r2SCAN+D4 predicts that BaZnF₄ in #36 has a compression modulus of 62 GPa.
RPBE predicts that half-Heusler HfCoSb in #216 has a compression modulus of 132 GPa.
PBEsol, Reuss's bound at 300 K, on the crystal relaxed again in that predicts that kosmochlor (NaCrSi₂O₆) has a compression modulus of 121 GPa. In experiments on it, the bulk modulus is 134 GPa (with a fitted pressure derivative of 2.0, by high-pressure x-ray diffraction, on a single crystal).
PBE0 predicts that Ca₄LaO(BO₃)₃ in #8 has a compression modulus of 100 GPa.